Computed values

N2VY (11-20) [P63/mmc, hexagonal], film thickness 7.7 Å / DFT (PBEsol) / computed bandgap energy: 0.00 eV
I2OTa [C2/m, monoclinic], 2D sheet, 2-layer-thick film / r2SCAN+D3(BJ) / computed bandgap energy: 1.18 eV
Mg3Pt2Rh [P-3m1, trigonal] / HSE06 hybrid DFT / computed bandgap energy: 0.00 eV
GaIr2Ni5 (110) [Fmmm, orthorhombic], film thickness 8.3 Å / HSE06 hybrid DFT / computed bandgap energy: 0.00 eV
Ta4ZnGaC2 [P-6m2], (11-20) surface, 4.6 Å film / HSE06 hybrid DFT / computed bandgap energy: 0.00 eV
CaP4Sr2 [Fdd2, orthorhombic] / TASK / computed bandgap energy: 1.60 eV
barium tin oxide (11-20) [R-3, rhombohedral], film thickness 8.5 Å / HSE12 / computed bandgap energy: 4.39 eV [experiment: bulk BaSnO3 (cubic perovskite, Pm-3m): band gap = 2.99 eV (single crystal, 297 K, indirect, optical transmission)]
PbTe2 (100) [I4/mcm, tetragonal], film thickness 13.8 Å / HSE06 hybrid DFT / computed bandgap energy: 0.45 eV
Ag4B4SSe6Te [P1, triclinic] / GW (G0W0@PBE) / computed bandgap energy: 2.17 eV
SnAsTe3 [R3m], sheet, 3 layers / vdW-DF2 / computed bandgap energy: 0.00 eV
rhombohedral chromium trichloride [R-3, rhombohedral] / r2SCAN meta-GGA / computed bandgap energy: 2.36 eV [experiment: optical gap = 1.76 eV (single crystal, low-temperature absorbance)]
MgYAuAg [F-43m] / HSE12+SOC / computed bandgap energy: 0.00 eV
CrRu3 (0001) [P63/mmc, hexagonal], film thickness 4.2 Å / WC / computed bandgap energy: 0.00 eV
Ba2Pb (001) [Pnma, orthorhombic], film thickness 15.9 Å / r2SCAN meta-GGA / computed bandgap energy: 0.00 eV
BiLu2O2, thin (101)-oriented layer, approximately 7 Å thick, indexed in the ordered unit cell, with Y on the outermost Lu sites / HSE12+SOC / computed bandgap energy: 0.00 eV
Fe5SiGe2 [I4/mmm] / PBEsol+DMFT / computed bandgap energy: 0.00 eV
GeSbTa, thin (100)-oriented layer, approximately 7 Å thick, indexed in the ordered unit cell, with Zr on the outermost Ta sites / r2SCAN meta-GGA / computed bandgap energy: 0.00 eV
CoNi3Pt [I4mm, tetragonal] / HISS / computed bandgap energy: 0.00 eV
AsBa6Br4Cl2Sb [I4/mmm, tetragonal] / GLLB-SC / computed bandgap energy: 2.26 eV
Al6Cu3Fe6Mn [C2, monoclinic] / DFT (PBEsol) / computed bandgap energy: 0.00 eV
AsBaCaCdP (100) [Cmc21, orthorhombic], film thickness 6.5 Å / HSE06 hybrid DFT / computed bandgap energy: 1.00 eV
Cd2Cu4HfS8Sn [Amm2, orthorhombic] / HSE06 hybrid DFT / computed bandgap energy: 1.70 eV
ReS6TaW [Cm, monoclinic], 2D sheet, 2-layer-thick film / HSE06+D3(BJ) / computed bandgap energy: 1.41 eV
orthorhombic perovskite GaO3Y (001), film thickness 10.5 Å / r2SCAN meta-GGA / computed bandgap energy: 3.35 eV